DFT results

PET-OMat-S (machine-learned potential) predicts that CaMgSc4Se8 (F-43m) (remark: without LO-TO splitting) has a highest Γ-point phonon frequency of 276 cm⁻¹. PBEsol predicts that LaGe3 (Pm-3m) (remark: without LO-TO splitting) has a highest Γ-point phonon frequency of 187 cm⁻¹. PBEsol gives AuKMnS2 (I-4m2) (remark: not the ground state; without LO-TO splitting) a highest Γ-point phonon frequency of 264 cm⁻¹. PBEsol predicts that ordered Hf0.5Zr0.5 (P-6m2) (-3% (0001) biaxial strain) (remark: without LO-TO splitting) has a highest Γ-point phonon frequency of 145 cm⁻¹. PET-OMat-S+D3(BJ) (machine-learned potential) predicts that CaLiSb (P4/nmm) (+3% equibiaxial strain in (001), other strain components zero) (remark: without LO-TO splitting) has a highest Γ-point phonon frequency of 372 cm⁻¹. rigid-ion Morse (force field) predicts that ordered Zr0.5Ti0.5O2 (Cmmm) (under uniaxial strain of -0.75% in the [001] direction) (remark: without LO-TO splitting) has a highest Γ-point phonon frequency of 912 cm⁻¹. Experimentally, unstrained Zr0.5Ti0.5O2 (alloy, Pbcn) has a highest zone-centre phonon of 799 cm⁻¹ (Raman spectroscopy). PBEsol gives MgPbSeTe (R3m) (constrained to the PbCdSeTe lattice) (remark: without LO-TO splitting) a highest Γ-point phonon frequency of 192 cm⁻¹. PBEsol gives YAlSe3 (R-3c) (remark: without LO-TO splitting) a highest Γ-point phonon frequency of 319 cm⁻¹. PBEsol gives hcp Cu (+1.6% (0001) biaxial strain) (remark: without LO-TO splitting) a highest Γ-point phonon frequency of 261 cm⁻¹. MACE-MPA-0 (machine-learned potential) gives zinc-blende GaN (F-43m) (+1.5% uniaxial strain along [111]) (remark: without LO-TO splitting) a highest Γ-point phonon frequency of 494 cm⁻¹. In experiments on unstrained GaN (F-43m), the highest zone-centre phonon is 552 cm⁻¹. MACE-MPA-0 (machine-learned potential) gives AsAuO7P2 (C2) (remark: without LO-TO splitting) a highest Γ-point phonon frequency of 1133 cm⁻¹. bond-order (force field) predicts that ordered Cd0.5Zn0.5Te (P3m1) (-2.4% equibiaxial strain in (0001), other strain components zero) (remark: without LO-TO splitting) has a highest Γ-point phonon frequency of 238 cm⁻¹. PET-OMat-S (machine-learned potential) gives Mg2S4SeZn3 (R3m) (remark: without LO-TO splitting) a highest Γ-point phonon frequency of 390 cm⁻¹. GFN1-xTB (tight binding) predicts that ordered InAs0.5P0.5 (P-4m2) (+2.4% equibiaxial strain in (001), other strain components zero) (remark: without LO-TO splitting) has a highest Γ-point phonon frequency of 300 cm⁻¹. GFN1-xTB (tight binding) gives ordered Sn0.25Si0.25Ge0.5 (P-4m2) (under uniaxial strain of +1.2% in the [001] direction) (remark: without LO-TO splitting) a highest Γ-point phonon frequency of 328 cm⁻¹. Stillinger-Weber (force field) predicts that ordered ZnSe0.5Te0.5 (R3m) (+2% strain along the [0001] axis, no transverse cell relaxation) (remark: without LO-TO splitting) has a highest Γ-point phonon frequency of 309 cm⁻¹. PET-OMat-S+D3(BJ) (machine-learned potential) predicts that MoS2Te2W (P-6m2) (remark: without LO-TO splitting) has a highest Γ-point phonon frequency of 436 cm⁻¹. r²SCAN gives ordered Sc0.5In0.5N (R-3m) (under uniaxial strain of -1.5% in the [0001] direction) (remark: without LO-TO splitting) a highest Γ-point phonon frequency of 606 cm⁻¹. PBE predicts that InS (Pnnm) (+1.2% (100) biaxial strain) (remark: without LO-TO splitting) has a highest Γ-point phonon frequency of 313 cm⁻¹. Experiment gives unstrained InS (Pnnm) a highest zone-centre phonon of 317.6 cm⁻¹ (single crystal, 300 K, Raman scattering). GFN1-xTB (tight binding) gives ordered Sc0.25Ga0.75N (Pm-3m) (+1.5% equibiaxial strain in (110), other strain components zero) (remark: without LO-TO splitting) a highest Γ-point phonon frequency of 389 cm⁻¹. r²SCAN gives GeSSnTe (R3m) (remark: without LO-TO splitting) a highest Γ-point phonon frequency of 213 cm⁻¹. MACE-MPA-0 (machine-learned potential) gives GeO8Si2Sn (R3m) (remark: without LO-TO splitting) a highest Γ-point phonon frequency of 1145 cm⁻¹. PET-OMat-S (machine-learned potential) gives GeSi4C5 (I-4m2) (remark: without LO-TO splitting) a highest Γ-point phonon frequency of 892 cm⁻¹. PBE predicts that ordered SnSe0.2Te0.8 (I4/mmm) (remark: without LO-TO splitting) has a highest Γ-point phonon frequency of 125 cm⁻¹. PET-OMat-S+D3(BJ) (machine-learned potential) predicts that O2Zr (P42/nmc) (remark: without LO-TO splitting) has a highest Γ-point phonon frequency of 635 cm⁻¹. Experiment gives it a highest zone-centre phonon of 648 cm⁻¹ (tetragonal, powder, Raman spectroscopy). MACE-MPA-0+D3(BJ) (machine-learned potential) gives Se2Zr (P-3m1) (under uniaxial strain of +2% in the [1-100] direction) (remark: without LO-TO splitting) a highest Γ-point phonon frequency of 224 cm⁻¹. PBE predicts that ordered Sn0.5Ge0.5O2 (Cmmm) (at a pressure of 2.5 GPa) (remark: without LO-TO splitting) has a highest Γ-point phonon frequency of 773 cm⁻¹. PBEsol gives ScCuSTe (Pmm2) (-1% uniaxial strain along [001]) (remark: without LO-TO splitting) a highest Γ-point phonon frequency of 397 cm⁻¹. r²SCAN predicts that ordered CdSe0.75Te0.25 (P3m1) (under uniaxial strain of +3% in the [0001] direction) (remark: without LO-TO splitting) has a highest Γ-point phonon frequency of 189 cm⁻¹. PET-OMat-S (machine-learned potential) gives CuAu-I ordered In0.5Ga0.5As (under uniaxial strain of +1% in the [110] direction) (remark: without LO-TO splitting) a highest Γ-point phonon frequency of 228 cm⁻¹. PBEsol gives CaCdMg2S4 (Cm) (remark: without LO-TO splitting) a highest Γ-point phonon frequency of 336 cm⁻¹. PET-OMAD-S (machine-learned potential) gives D019 YAl3 (P63/mmc) (-3.6% biaxial strain in the (0001) plane) (remark: without LO-TO splitting) a highest Γ-point phonon frequency of 300 cm⁻¹.